Relaxed structures from a DFT study of InGaZnO4 (R3m) with Mn on 11.1% of the In sites (1.4×10²¹ cm⁻³); crystal with Ga and Zn in separate layers, periodic array of neutral dopants, at the undoped r2SCAN lattice

They can include metastable forms, forms that only their symmetry keeps from distorting, and reference structures, such as a clean host or a free molecule. Many lattices were held, and may come from another functional.

A doped cell (9 Ga, 8 In, 1 Mn, 36 O and 9 Zn atoms, net moment 4 μB), relaxed in r2SCAN on the undoped crystal's lattice:
63
Lattice="-4.966 8.6013 0 9.932 0 0 4.966 -0.9557 -8.5883" pbc="T T T"
O 4.94 6.708 -8.058
O 8.301 6.708 -8.058
O 4.975 0.914 -8.044
O 8.266 0.914 -8.044
O 11.586 0.998 -8.048
O 3.331 3.834 -8.029
O 6.62 3.827 -8.032
O 9.91 3.834 -8.029
O 1.655 6.685 -8.005
O 6.621 7.679 -6.178
Ga 4.968 0.942 -6.066
Ga 8.273 0.942 -6.066
Ga 11.587 0.992 -6.074
O 3.338 1.925 -6.097
O 6.621 1.905 -6.09
O 9.903 1.926 -6.097
Ga 3.325 3.838 -6.061
Ga 6.62 3.828 -6.055
Ga 9.916 3.838 -6.061
O 1.655 4.768 -6.076
O 4.978 4.815 -6.057
O 8.263 4.815 -6.056
Ga 1.655 6.68 -6.053
Ga 4.992 6.717 -6.06
Ga 8.25 6.717 -6.061
O -0.016 7.628 -6.014
O 3.326 7.628 -6.013
O 1.655 0.991 -4.156
O 4.961 0.949 -4.098
O 8.28 0.95 -4.098
O -0.019 3.845 -4.109
O 3.328 3.845 -4.109
O 6.62 3.798 -4.105
O 1.655 6.69 -4.102
O 5.126 6.761 -4.068
O 8.115 6.761 -4.068
In 3.285 1.901 -3.071
In 9.957 1.901 -3.071
In -0.034 7.643 -3.061
In 3.344 7.643 -3.06
Mn 6.621 7.639 -3.052
In 6.621 1.901 -3.014
In 1.655 4.782 -3.044
In 4.991 4.786 -3.021
In 8.251 4.786 -3.021
O 3.148 -0.078 -2.055
O 10.095 -0.078 -2.054
O 6.621 -0.019 -1.982
O 4.938 2.839 -1.981
O 8.304 2.84 -1.981
O 1.655 2.875 -1.984
O -0.011 5.75 -1.998
O 3.321 5.75 -1.997
O 6.621 5.695 -1.957
Zn -1.687 8.575 -0.072
Zn 4.997 8.575 -0.072
Zn 6.621 0.023 -0.001
Zn -1.636 2.875 -0.01
Zn 1.654 2.861 -0.009
Zn 4.944 2.875 -0.009
Zn 6.621 5.724 -0.014
Zn 0.004 5.753 -0.021
Zn 3.305 5.753 -0.021

A doped cell at another concentration (Ga4In3MnZn4O16, net moment 4 μB), relaxed in r2SCAN on the undoped crystal's lattice:
{"group": "R3m", "cell": {"a": 6.621, "c": 25.765}, "sites": [["Ga", "3a", 0, 0, 0.5679], ["Ga", "9b", 0.0013, 0.5007, 0.5682], ["In", "9b", 0.0007, 0.5004, 0.785], ["Mn", "3a", 0, 0, 0.7845], ["O", "3a", 0, 0, 0.0773], ["O", "3a", 0, 0, 0.4917], ["O", "3a", 0, 0, 0.6439], ["O", "3a", 0, 0, 0.9057], ["O", "9b", 0.0013, 0.5007, 0.9006], ["O", "9b", 0.0161, 0.5081, 0.4918], ["O", "9b", 0.1685, 0.337, 0.9789], ["O", "9b", 0.1746, 0.3491, 0.4117], ["Zn", "3a", 0, 0, 0.9999], ["Zn", "9b", 0.1679, 0.3358, 0.3351]]}

A doped cell at another concentration (4 Ga, 3 In, 1 Mn, 16 O and 4 Zn atoms, net moment 4 μB), relaxed in r2SCAN on the undoped crystal's lattice:
28
Lattice="-3.3106 5.7342 0 6.6213 0 0 0 -3.8228 -8.5883" pbc="T T T"
O -1.715 0.931 -8.065
O 0.049 -1.873 -8.005
O 3.329 -1.908 -8.042
O 1.663 0.981 -8.042
O -0.052 1.887 -6.162
Ga 3.318 -1.944 -6.056
O 4.961 -0.984 -6.054
Ga -1.705 0.935 -6.06
Ga 1.626 0.989 -6.055
O 3.278 1.934 -6.054
Ga 0.023 -1.89 -6.05
O 1.702 -0.923 -5.991
O 4.91 0.931 -4.129
O 1.521 1.064 -4.067
O 0.021 3.659 -4.066
O -3.271 3.853 -4.089
In 1.674 -0.938 -3.068
In 4.976 -0.94 -3.049
Mn 0.016 1.927 -3.042
In 3.324 1.922 -3.046
O 3.288 -0.008 -1.996
O 0.008 0.193 -2.044
O -1.493 2.791 -2.043
O 1.748 2.927 -1.981
Zn -0.015 0.053 -0.053
Zn -1.627 2.843 -0.054
Zn 1.694 2.896 -0.045
Zn -0.033 5.721 0
